| compound | symmetry | functional | calculated VBM–CBM gap [eV] | lab value |
|---|---|---|---|---|
| K6Co2O5 | P42/mnm | r2SCAN+U | 2.02 | - |
| cubic Mg3ZnS4 | #215 | G0W0 with spin-orbit coupling | 4.96 | - |
| α-silicon nitride | #159 | an optimally tuned hybrid | 7.07 | optical gap = 5.6 eV (powder, diffuse reflectance edge) |
| monoclinic Ba2LaAg5S6 | #12 | HSE06 | 2.25 | - |